Crystal	Space group	Case	experiment	Theory	Remark	CBM effective mass [m_e]
BaSrTi2O6	I4mm	+1.2% biaxial strain in the (001) plane	-	DFT-PBE	-	0.62
BiSbO₄	No. 65	under biaxial strain of +0.8% in the (001) plane	-	r2SCAN+SOC	doubtful	0.70
GeSn2N4	Pm	-	-	DFT-PBE	-	0.16
beta-tridymite SiO₂	-	ε_biax = +2.4% in the (0001) plane, all other strains zero	SiO2 (amorphous): electron mass = 0.5 m_e (film, tunnelling effective mass, thermally grown thin oxide, Fowler-Nordheim tunnelling)	DFT-PBEsol	-	0.56
Ti₂ZrBa₃O₉	No. 25	pressure: 1.5 GPa	-	DFT-r2SCAN	-	0.81
Nb₂KRbO₆	No. 123	-1.6% [001] uniaxial strain	-	DFT-r2SCAN	-	0.41
Al₂ScLaO₆	No. 123	-	-	DFT-PBE	-	0.82
HfTi3O8	Cm	-1% biaxial strain in the (100) plane	-	GFN1-xTB (tight binding)	doubtful	2.80
GaTe	-	two-dimensional (2D) nanosheet, -2% equibiaxial in-plane strain	-	DFT-r2SCAN	-	0.28
Mo₄SSe₇	No. 156	-	-	r2SCAN+D3(BJ)	-	0.67
GeS₂	No. 72	ε_biax = +2.4% in the (001) plane, all other strains zero	-	SCAN	-	0.70
SnMg₂GeO₆	No. 146	-	-	DFT-r2SCAN	-	0.34
vacancy-ordered double perovskite Rb₂TeCl₆	No. 225	under biaxial strain of -3.6% in the (001) plane	-	GLLB-SC	-	0.74
SnWO5	Pmc21	+1% uniaxial strain along [001]	-	r2SCAN+SOC	-	1.24
SnCsClIBr	No. 123	+1.2% [100] uniaxial strain	-	DFT-PBE	-	0.12
wurtzite ZnS	No. 186	under biaxial strain of +1.5% in the (101̄0) plane	unstrained ZnS (P63mc): electron mass = 0.28 m_e (experimental value quoted from Madelung's 1992 compilation)	DFT-PBEsol	-	0.17